Calculated properties

When ZrMg (space group R-3m) is calculated with DFT-r2SCAN, the volume per atom is 22.4 Å3/atom. We ran DFT-PBE on inverse perovskite lithium barium fluoride and found that its volume per atom is 13.1 Å3/atom. When Ga3AlBAs5 (space group R3m) is calculated with GFN1-xTB (tight binding), the volume per atom is 21.7 Å3/atom. When tin diselenide (space group Fd-3m) is calculated with PET-OMAD-S (machine-learned potential), the volume per atom is 26.0 Å3/atom. As measured, SnSe2 (P-3m1) has a volume of 25.73 Å³/atom (diffraction). When SnCSi6 (space group Pm) is calculated with GFN1-xTB (tight binding), the volume per atom is 19.5 Å3/atom. When ordered Sn0.5Si0.5 (space group P63mc) is calculated with DFT-PBE, the volume per atom is 27.9 Å3/atom. We ran PET-OMat-S (machine-learned potential) on PdNiGe2 (space group Pmn21) and found that its volume per atom is 15.2 Å3/atom. When Ga2NP (space group Pmn21) is calculated with MACE-MPA-0 (machine-learned potential), the volume per atom is 16.0 Å3/atom. When InAlCdTe4 (space group I-4) is calculated with PET-OMat-S+D3(BJ) (machine-learned potential), the volume per atom is 33.0 Å3/atom. We ran DFT-PBEsol on chalcopyrite silver gallium selenide and found that its volume per atom is 24.3 Å3/atom. As measured, AgGaSe2 (I-42d) has a volume of 24.26 Å³/atom (diffraction). We ran SevenNet-l3i5 (machine-learned potential) on CaCu5-type lanthanum pentanickel (space group P6/mmm) and found that its volume per atom is 14.2 Å3/atom. Experiment gives LaNi5 (P6/mmm) a volume of 14.42 Å³/atom (diffraction). We ran PET-OMAD-S (machine-learned potential) on BiPb4Hf4Sr4As (space group P1) and found that its volume per atom is 28.1 Å3/atom. When FeB-type lanthanum monosilicide is calculated with DFT-PBEsol, the volume per atom is 24.8 Å3/atom. In the lab, it shows a volume of 25.16 Å³/atom (diffraction). When Cu (space group Fm-3m) is calculated with DFT-PBE, the volume per atom is 11.9 Å3/atom. When it is measured, the volume is 11.81 Å³/atom (diffraction). We ran DFT-PBEsol on Al3GaP3As (space group Amm2) and found that its volume per atom is 21.0 Å3/atom. We ran SevenNet-l3i5 (machine-learned potential) on inverse perovskite InSc3C and found that its volume per atom is 18.9 Å3/atom. When periclase (magnesium oxide) is calculated with PW91, the volume per atom is 9.6 Å3/atom. As measured, it has a volume of 9.44 Å³/atom (diffraction). We ran rSCAN on GaInSc2Mg2C4 (space group I-42m) and found that its volume per atom is 15.3 Å3/atom. When CoIrSi2 (space group P21) is calculated with MACE-MPA-0 (machine-learned potential), the volume per atom is 12.1 Å3/atom. When Li3NaB4O8 (space group P1) is calculated with SevenNet-l3i5 (machine-learned potential), the volume per atom is 10.9 Å3/atom. We ran DFT-PBEsol on Ge3SnSi2N8 (space group Pm) and found that its volume per atom is 12.3 Å3/atom. When ordered PbTe0.25Se0.75 (space group Pm-3m) is calculated with DFT-PBE, the volume per atom is 31.5 Å3/atom. We ran SevenNet-0+D3(BJ) (machine-learned potential) on hexagonal germanium dioxide and found that its volume per atom is 13.6 Å3/atom. When it is measured, the volume is 13.54 Å³/atom (298 K, diffraction). We ran DFT (LDA) on Sn2Ge2Se2STe (space group Pm) and found that its volume per atom is 24.4 Å3/atom.